Calculated properties

## L12 Fe$_{3}$Ga
WC results
net magnetic moment μ: 1.69 Bohr magnetons per atom

## NiPbF$_{6}$ (R$\bar{3}$, rhombohedral)
r2SCAN results
a: 5.081 Å
volumetric mass density: 5.950 g/cc
mean distance to the closest neighbouring atom: 1.992 Å
observed: a = 5.21, c = 14 Å

## TiRh2Al5 (Cm), -1.6% uniaxial strain along [001]
HSE03+SOC results
calculated VBM–CBM gap: 0.00 eV

## HfSn2Te6 (C2/m), -1% uniaxial strain along [001]
r2SCAN+D3(BJ) results
V/N: 32.1 Å3/atom

## In$_{2}$S$_{3}$ (R$\bar{3}$c, rhombohedral)
GLLB-SC results
electron band mass: 0.11 m_0

## ordered GeAs$_{0.5}$P$_{0.5}$ (Amm2, orthorhombic)
r2SCAN results
a: 15.28 Å
b: 5.126 Å
cell length c: 5.868 Å
volumetric mass density: 5.447 g/cc
mean distance to the closest neighbouring atom: 2.440 Å

## Cs$_{2}$MoBr$_{5}$I (I4mm, tetragonal), biaxially strained by -1.5% in the (001) plane
PBEsol results
net magnetic moment μ: 0.22 Bohr magnetons per atom

## MgAg$_{4}$Sn (F$\bar{4}$3m, cubic)
r2SCAN results
ΔH$_{f}$: 0.00 eV atom⁻¹

## Hf3Fe (Cmcm)
r2SCAN results
V/N: 19.0 Å3/atom

## Sr$_{2}$TeSe$_{2}$ (I4/mmm, tetragonal)
SG4 results
hole effective mass m$_{h}$* harmonically averaged over directions: 0.496 m_0
median of the energy distribution of optical transitions: 3.766 eV

## BaPd2Si2 (P4/nmm)
r2SCAN results
V/N: 20.9 Å3/atom

## Zr$_{3}$Nb$_{2}$C$_{4}$ (C2/m, monoclinic)
PET-MAD-S 1.6 (machine-learned potential) results
V/N: 13.6 Å3/atom